Simulation summary

When unstrained Co2B (tetragonal CuAl2-type, I4/mcm) is measured, the ordered moment is 0.8 μB (for Co).
Q: What does GGA-PBE give for Co2B [I4/mcm] (+3% biaxial strain in the (001) plane)?
A: The DOS within ~0.2 eV of EF is 1.315 states/eV per atom, the spin polarization ratio near the Fermi energy is -58.53 %, the largest on-site spin moment is 1.100 Bohr magnetons and the average in-plane stress (tensile positive) is 10.21 GPa.

Q: What does GGA-PBE give for HfNb5CN5 [P3m1, no. 156] (at 8 GPa)?
A: The theoretical band gap is 0.00 eV.

Task: estimate the GGA-PBEsol result for Co3PtGeSi3 [Pm, no. 6].
Answer: mean distance d_avg of the 10 nearest atoms from the Pt site 2.583 Å

Q: What does GGA-PBEsol give for Ge3Si3C2 [Pmm2, no. 25] (+3.6% biaxial strain in the (001) plane)?
A: The cell volume per atom is 16.2 Å³ per atom.

Experimentally, LiBr (rock salt, Fm-3m) at ambient pressure has a band gap of 7.6 eV (mostly low-temperature values).
Q: What does PBE+D4 give for rock-salt lithium bromide (at 3 GPa)?
A: The theoretical lowest direct band-gap energy E_dir is 5.460 eV.

Task: estimate the PET-OMat-S+D3(BJ) (machine-learned potential) result for Ti2NbVO8 [Cm, no. 8] (remark: without LO-TO splitting).
Answer: highest phonon wavenumber at q = 0 (without LO–TO splitting) 856 cm-1

Task: estimate the PET-OMat-S (machine-learned potential) result for SrCu2S2 [I4/mmm, no. 139].
Answer: VRH shear modulus G 27.21 GPa, VRH-averaged elastic modulus E 72.78 GPa, C11 144.1 GPa, C12 33.23 GPa, C13 47.50 GPa and C33 126.4 GPa

Task: estimate the MEAM (force field) result for MnCo3 [P2/m, no. 10].
Answer: cell volume per atom 11.2 Å³ per atom

Q: What does SevenNet-0+D3(BJ) (machine-learned potential) give for MgCd2HgTe4 [Pm]?
A: The formation enthalpy is -0.41 eV/atom.

Q: What does vdW-DF give for TaSiC2 [R3m, no. 160] (remark: doubtful: it includes the strain energy of another functional's geometry)?
A: The formation enthalpy is 0.00 eV/atom.

Q: What does GGA-PBE give for AgCuAl6 [P-6m2] (at 2.5 GPa)?
A: The theoretical band gap is 0.00 eV.

Q: What does MACE-MPA-0 (machine-learned potential) give for CdCuSSe [Pmm2]?
A: The cell volume per atom is 23.4 Å³ per atom.